{"formula": "BC2N", "sg": "#17", "case": "S_N center, with 25% sulfur", "xc": "DFT-PBE", "lattice constant a [Å]": 3.772, "lattice constant b [Å]": 3.750, "lattice constant c [Å]": 3.777, "mean distance from the doped site to its 4 nearest neighbours [Å]": 1.795, "change in volume per atom [%]": 12.64}
{"formula": "Ce2O3", "case": "(0001) thin film, thickness of about 12 Å, with substitution of the outermost O by S", "xc": "DFT-PBEsol", "work function [eV]": 5.46}
{"formula": "Sn2SSe3", "sg": "Pm", "case": "sheet, 2 layers", "xc": "rev-vdW-DF2", "cleavage energy [J/m2]": 0.32}
{"formula": "WMo3Se8", "sg": "P-6m2", "xc": "r2SCAN+rVV10", "calculated widest gap near the Fermi level [eV]": 0.951, "calculated gap between filled and empty levels [eV]": 0.951}
{"formula": "RhGe", "sg": "#62", "xc": "MACE-MPA-0 (machine-learned potential)", "volume [Å³/atom]": 15.5, "measured": "volume = 15.01 Å³/atom (diffraction)"}
{"formula": "Ga2YLaO6", "sg": "#121", "xc": "MACE-MPA-0 (machine-learned potential)", "highest zone-centre vibration of the computed cell [cm⁻¹]": 697.6}
{"formula": "InGaSeTe", "sg": "Cm", "case": "sheet, 1 layer", "xc": "optB88-vdW", "remark": "doubtful", "hole mass (harmonic mean over directions) [m_e]": 0.224}
{"formula": "In5P3As2", "sg": "#44", "case": "(100) surface, 8.6 Å thin film", "xc": "DFT-PBE", "mean distance to the nearest neighbour [Å]": 2.573, "distance between the film's outermost nuclei [Å]": 7.131, "shortest distance between two atoms [Å]": 2.544}
{"formula": "CaKCO3F", "sg": "#187", "case": "(11-20) surface, 5.2 Å thin film", "xc": "HSE06@PBE", "calculated smallest direct gap [eV]": 5.525}
{"formula": "AlB2-type CrB2", "case": "V_Cr^{×} center, 24-site supercell, μ_B at the B-rich limit", "xc": "DFT-r2SCAN", "remark": "doubtful: it includes the strain energy of another functional's geometry", "formation energy [eV]": 0.39}
{"formula": "Mn3O4", "sg": "I41/amd", "case": "Fe substituting for Mn (site 1 of 2), 1 in 12", "xc": "WC", "remark": "doubtful: the moment doesn't fit the electron count, so bands are partly filled on this k-mesh", "calculated widest gap near the Fermi level [eV]": 0.219, "calculated gap between filled and empty levels [eV]": 0.000}
{"formula": "Mo3WTe8", "sg": "#44", "case": "V_Te^{×} center (site 3 of 4), 24 atoms per supercell, pure elements as reference", "xc": "rVV10", "formation energy [eV]": 2.72}
{"formula": "AlFeCo2", "sg": "#123", "xc": "RPBE", "density of states within about 0.4 eV of the Fermi level [states/eV per atom]": 0.393, "spin polarisation near the Fermi level [%]": 1.07, "largest spin moment on one atom [μB]": 2.860, "measured": "CoFe0.5Al0.5 (Pm-3m): ordered moment = 2.68 μB (film, 10 nm, for Fe, 300 K, XMCD sum rules)"}
{"formula": "wurtzite H4NF", "case": "(10-10) surface, 7.5 Å thin film", "xc": "r2SCAN+D3(BJ)", "electron affinity [eV]": 0.66}
{"formula": "Hg2CdMg2S5", "sg": "#119", "case": "(100) surface, 4.1 Å thin film", "xc": "HSEsol", "remark": "doubtful: the cells may differ in a second way, such as a distortion that only some of them made, so their differences needn't come from the stated change", "calculated smallest direct gap [eV]": 2.792}
{"formula": "Mo2WZr3N6", "sg": "#146", "xc": "r2SCAN+SOC", "density of states within about 0.4 eV of the Fermi level [states/eV per atom]": 0.249}
{"formula": "Si", "sg": "C2/m", "case": "(001) surface, 11.1 Å film, hydrogen-capped", "xc": "DFT-r2SCAN", "ionization potential [eV]": 5.15}
{"formula": "SnGeSe2", "sg": "#26", "case": "V_Sn^{×} center, 32 atoms per supercell, pure elements as reference", "xc": "rev-vdW-DF2", "formation energy [eV]": 1.99}
{"formula": "ε-W2C", "case": "C_i^{×} center, 27-site supercell, μ_C at the C-rich limit", "xc": "DFT-PBEsol", "formation energy [eV]": 1.23}
{"formula": "Ni3C", "sg": "R-3c", "case": "Au substituting for Ni, 1 in 24", "xc": "MACE-MPA-0 (machine-learned potential)", "substitution energy [eV]": 1.60}
{"formula": "WMoSi4", "sg": "Cmmm", "case": "(010) surface, 7.8 Å film", "xc": "PET-OMAD-S (machine-learned potential)", "surface energy [J/m2]": 2.46}
{"formula": "θ-Al2O3", "sg": "#12", "case": "(100) surface, 5.8 Å thin film", "xc": "DFT-PBEsol", "mean distance to the nearest neighbour [Å]": 1.796, "distance between the film's outermost nuclei [Å]": 3.925, "shortest distance between two atoms [Å]": 1.778}
{"formula": "Cd3SSeTe", "sg": "#8", "case": "(010) surface, 4.4 Å thin film", "xc": "DFT-PBE", "electron affinity [eV]": 3.72}
{"formula": "CsRbPdCl6", "sg": "F-43m", "xc": "DFT-PBEsol", "bulk modulus [GPa]": 12}
{"formula": "Zn2STe", "sg": "#156", "case": "H_i^{×} center, 36-atom host supercell", "xc": "DFT-PBEsol", "largest shift of a host atom [Å]": 0.943}
{"formula": "MoSiC2", "sg": "#156", "case": "V_Mo^{×} center (site 2 of 2), 32-atom host supercell", "xc": "DFT-r2SCAN", "density of states within about 0.4 eV of the Fermi level [states/eV per atom]": 0.404}
{"formula": "rock-salt InN", "sg": "Fm-3m", "case": "(001) surface, 11.6 Å film", "xc": "PW91", "remark": "doubtful", "density of states within about 0.2 eV of the Fermi level [states/eV per atom]": 0.069}
{"formula": "ilmenite NaBiO3", "sg": "R-3", "xc": "DFT-PBE", "calculated band gap [eV]": 1.11, "measured": "band gap = 2.53 eV"}
{"formula": "Zn4MgO5", "sg": "#12", "case": "(100) surface, 17.4 Å thin film", "xc": "HSEsol", "ionization potential [eV]": 5.60}
{"formula": "GeZrO4", "sg": "#65", "case": "(100) surface, 13.1 Å thin film", "xc": "HSE06@PBE", "electron affinity [eV]": 6.17}
{"formula": "CuNiCo", "sg": "#156", "xc": "PET-OMat-S (machine-learned potential)", "volume [Å³/atom]": 11.1}
{"formula": "CrF3", "sg": "#167", "case": "Zn_Cr center, with 25% zinc", "xc": "DFT-PBEsol", "lattice constant a [Å]": 4.948, "lattice constant c [Å]": 13.33, "mean distance from the doped site to its 6 nearest neighbours [Å]": 2.013, "change in volume per atom [%]": 2.465}